Simulation summary

WC gives the sodium gallium selenide NaGaSe₂ [I4/mcm, tetragonal] a cell volume per atom of 22.9 A^3/atom.
HSEsol predicts that SnGe₂C [R3m, rhombohedral] (at 4 GPa) has a theoretical band gap of 0.00 eV.
HSE06+BSE gives Mg3ZnSe4 [Amm2] (-2% biaxial strain in the (010) plane) an index of refraction at 589 nm (excitons included) of 2.453.
HSE06 gives the titanium hafnium aluminum carbide Ti₃HfAl₂C₂ [P3m1, trigonal] a formation energy from the elements of -0.81 eV atom⁻¹.
r2SCAN+SOC gives the francium barium chloride Fr₂BaCl₄ [I4/mmm, tetragonal] a theoretical minimum direct band gap of 4.967 eV.
r2SCAN+rVV10 gives HfTeSe [C2/m, monoclinic] (at 2 GPa) a DOS near E_F (about ±0.2 eV) of 0.075 states/eV per atom.
GW (G₀W₀@PBEsol) predicts that BeSO4 [I-4] has a theoretical minimum direct band gap of 10.51 eV.
AK13 predicts that the silver cadmium indium selenide AgCdInSe₃ [Cm, monoclinic] has an average electron effective mass of 0.18 m0.
TM predicts that Be3CdSeTe3 [R3m] has a harmonic mean of the directional hole effective masses of 0.379 m0.
HSE06 gives stannite Cu2HgGeTe4 [I-42m] a theoretical minimum direct band gap of 0.436 eV and a harmonic mean of the directional hole effective masses of 0.115 m0.
PBEsol predicts that Y₃HfAl₈ intermetallic [P3m1, trigonal] has a formation energy from the elements of -0.50 eV atom⁻¹.
MACE-MPA-0 (machine-learned potential) predicts that CaAu2Se2 [P-3m1] has a formation energy from the elements of -0.68 eV atom⁻¹.
r2SCAN predicts that the mercury hafnium iodide HgHfI₆ [R3̄, rhombohedral] has an average electron effective mass of 0.96 m0.
MACE-MPA-0 (machine-learned potential) predicts that TaNbNi intermetallic [Cmmm, orthorhombic] has a formation energy from the elements of -0.11 eV atom⁻¹.
SCAN+rVV10 predicts that MoW₃ intermetallic [Immm, orthorhombic] (+2% biaxial strain in the (010) plane) has a theoretical band gap of 0.00 eV.
PET-OMat-S (machine-learned potential) predicts that the titanium vanadium silicide Ti₃VSi₄ [Pmmm, orthorhombic] has a Hill shear modulus of 45.29 GPa, a Young's modulus (Voigt–Reuss–Hill average) of 122.6 GPa, a Voigt-Reuss-Hill Poisson ratio ν_VRH of 0.354, a longitudinal sound velocity v_l (polycrystalline) of 6.684 km/s, an isotropic aggregate V_S of 3.181 km/s and an elastic Debye temperature θ_D of 439.6 K.
r2SCAN predicts that the titanium vanadium silicide Ti₃VSi₂ [Cmmm, orthorhombic] has a theoretical density of 4.749 g/cm³, a mean NN distance of 2.632 Å, a lattice parameter a of 3.945 Å, a cell length b of 12.51 Å, a c-axis length of 3.552 Å and a V-site bond length averaged over the 12 nearest neighbours of 2.730 Å.
PET-OMat-S (machine-learned potential) predicts that AgCu₂Al intermetallic [Pmm2, orthorhombic] (remark: without LO-TO splitting) has a top zone-centre optical mode of 268 cm⁻¹.
PBEsol gives CaTiIr₂ intermetallic [P4/mmm, tetragonal] a K_0 of 149 GPa.
Measurements on BN (hexagonal (layered), P63/mmc) find a smallest direct gap of 6.42 eV (film, 300 K, photocurrent excitation spectroscopy). rMGGAC predicts that BN [Fmm2, orthorhombic] has a theoretical minimum direct band gap of 5.619 eV.
HSE06 gives Nb₂W₃ intermetallic [R3̄m, rhombohedral] a K_0 of 269 GPa.
vdW-DF predicts that TaAg₂In intermetallic [P2/m, monoclinic] has a cell volume per atom of 20.1 A^3/atom.
rVV10 gives SO3 [P21/c] (+1.5% biaxial strain in the (001) plane) a lowest ω_opt(Γ) (< 0 if imaginary) of 45.05 cm⁻¹.
r2SCAN predicts that Au₂CaGeS₄ [I222, orthorhombic] (on the lattice of CaAg2GeS4) has a mean NN distance of 2.353 Å and an Au-site bond length averaged over the 5 nearest neighbours of 2.666 Å.